According to DFT-PBE, Ge substituting for P in GaAlPSb (space group R3m) (1 in 7) has an electronic density of states near the Fermi level (within about 0.4 eV) of 0.129 states/eV per atom.

At the PET-OMat-S (machine-learned potential) level, the (110) surface of CoCu3 (space group Fm-3m) (8.1 Å film) shows a surface energy σ of 1.60 J/m2.

According to DFT (LDA), an isolated sheet of Mo₃Nb₂VS₁₂ has a work function of 6.29 eV.

At the DFT-PBE level, A15 V3Ga (space group Pm-3n) shows a maximum site-projected spin moment of 0.175 Bohr magnetons.

According to DFT-PBE, the (111) surface plane of W (space group #223) (5.5 Å film) has a work function of 4.35 eV. In experiments on W (Im-3m), the work function is 4.3 eV (single crystal, (111) face, thermionic emission).

According to DFT-PBE, Sr₃Zr₃Mg₂ (space group #115) has a lattice constant a of 5.389 Å and a lattice parameter c of 8.536 Å.

At the DFT-PBE level, In_Cd in NaCdP (space group #186) (1 in 8) (remark: doubtful) shows a total magnetization of the cell of 0.111 Bohr magnetons and a maximum site-projected spin moment of 0.011 Bohr magnetons.

According to HSE06@PBE, the (100) surface of SiGe (space group Pmma) (5.9 Å film, hydrogen-capped) has a valence band maximum below the vacuum level of 5.10 eV.

At the DFT-PBEsol level, the (110) surface plane of Li₄CaN₂ (space group #141) (5.3 Å film) shows a calculated VBM–CBM gap of 0.00 eV.

At the DFT-PBE level, MgYTl (space group #189) (remark: doubtful) shows an electronic density of states near the Fermi level (within about 0.2 eV) of 0.200 states/eV per atom.

According to DFT (LDA), dhcp Al (space group P63/mmc) (remark: doubtful) has an electronic density of states near the Fermi level (within about 0.4 eV) of 0.458 states/eV per atom.

At the DFT (LDA) level, the (100) surface plane of β-GaAlO₃ (space group #12) (11.9 Å film) shows a calculated minimum vertical band gap of 3.025 eV. When GaAlO3 (alloy, R-3c) is measured, the band gap is 6.45 eV (film, XPS energy-loss onset).

According to DFT-PBE, the (112̄0) surface plane of LiBC (space group #194) (5.5 Å film) has an average nearest-neighbor distance of 1.707 Å, a geometric slab thickness excluding atomic radii of 4.880 Å and a separation of the closest pair of atoms of 1.405 Å.

According to DFT (LDA), the (001) surface plane of KFeSe₂ (space group #15) (10.4 Å film) (remark: not the ground state) has a calculated VBM–CBM gap of 0.00 eV.

At the DFT-r2SCAN level, neutral V_O (site 6 of 10) in Os₃Sn₁₅O₁₄ (space group #8) (32-atom cell) shows a mean outward displacement of first-shell atoms from the defect site of -0.029 Å and a greatest distance moved by any host atom of 0.334 Å.

According to DFT-PBEsol, SnGe2CSi8 (space group P1) has an atomic volume of 19.3 Å3/atom.

According to DFT-r2SCAN, Al₄Sb₃N (space group #215) has an atomic volume of 23.1 Å3/atom.

At the DFT-PBE level, Rb₂CdHgF₆ (space group #225) shows a Hill shear modulus of 17.07 GPa, a modulus of elasticity (Hill average) of 46.19 GPa, a highest zone-center phonon frequency of the computed cell of 452.9 cm^-1, a Hill-averaged Poisson ratio of 0.353, a longitudinal acoustic velocity (polycrystalline average) of 3.796 km s⁻¹ and a speed of sound (shear waves, polycrystal) of 1.808 km s⁻¹.

According to DFT (LDA), Au_Pb in orthorhombic PbCl₂ (1 in 8) (remark: doubtful: it includes the strain energy of another functional's geometry) has a substitutional energy of 4.10 eV.

At the DFT-PBEsol level, rosiaite-type SrSb₂O₆ shows a mass per unit volume of 5.412 g/cm³, an average nearest-neighbor distance of 2.066 Å, a lattice constant a of 5.304 Å, a lattice parameter c of 5.378 Å and an avg. distance from Sb to its 6 NNs of 2.007 Å. Measurements on it find a = 5.272, c = 5.366 Å.

According to DFT-PBE, neutral Hᵢ in InHF₂ (space group #123) (32-atom cell) (remark: doubtful) has a maximum site-projected spin moment of 0.844 Bohr magnetons.

According to PBE+D3(BJ), an isolated sheet of AsSbSe₂Te (space group #160) (1 layer) has a calculated minimum vertical band gap of 0.907 eV.

According to rev-vdW-DF2, Ge4S2SeTe (space group Cm) has a lattice constant a of 8.911 Å, a b-axis length of 7.746 Å, a lattice parameter c of 11.75 Å, a mass per unit volume of 4.941 g/cm³, an average nearest-neighbor distance of 2.523 Å and a lattice parameter β (conventional cell) of 111.6 deg.

According to DFT-PBEsol, neutral V_Al in MnFe₂Al (space group #71) (under +0.75% of biaxial strain in the (100) plane ({110} on the underlying cubic axes), 32-atom cell) (remark: doubtful: the moment doesn't fit the electron count, so bands are partly filled on this k-mesh) has a calculated HOMO-LUMO energy gap ΔEHL of 0.000 eV.

According to HSE03, PbTiCl₆ (space group #146) has a calculated VBM–CBM gap of 2.87 eV.

At the r2SCAN+rVV10 level, an isolated sheet of PbBr₂ (space group #186) (2 layers) shows a cleavage energy Ecl of 0.18 J/m2.

At the DFT-r2SCAN level, Al substituting for Ge (site 2 of 2) in GeSi2 (space group P3m1) (1 in 8) (remark: doubtful) shows a total magnetization of the cell of 0.221 Bohr magnetons and a maximum site-projected spin moment of 0.014 Bohr magnetons.

According to DFT-PBE, Sn_Ga (site 3 of 5) in Ga₅AlP₆ (space group #156) (6.67% Sn) has a lattice constant a of 3.918 Å, a lattice parameter c of 19.18 Å, an average nearest-neighbor distance at the 4-coordinate dopant site of 2.546 Å and an atomic volume change ΔΩ/Ω0 of 1.881 %.

According to PBE0, Al₂CTe (space group #160) has a calculated VBM–CBM gap of 1.13 eV.

At the DFT-PBE level, the (100) surface plane of Nb₂CN (space group #44) (6.0 Å film) shows an average nearest-neighbor distance of 2.115 Å, a geometric slab thickness excluding atomic radii of 4.271 Å and a separation of the closest pair of atoms of 2.026 Å.

According to DFT-PBE, neutral V_O (site 5 of 6) in HfZr₃O₈ (space group #25) (24-atom cell) has a calculated max. energy gap near EF of 2.582 eV and a calculated HOMO-LUMO energy gap ΔEHL of 0.959 eV.

According to DFT-PBEsol, the (010) surface of Pb6S5Se (space group C2/m) (6.3 Å film) (remark: doubtful: the k-mesh, or the interpolation on it, may be too coarse) has a work function of 4.20 eV.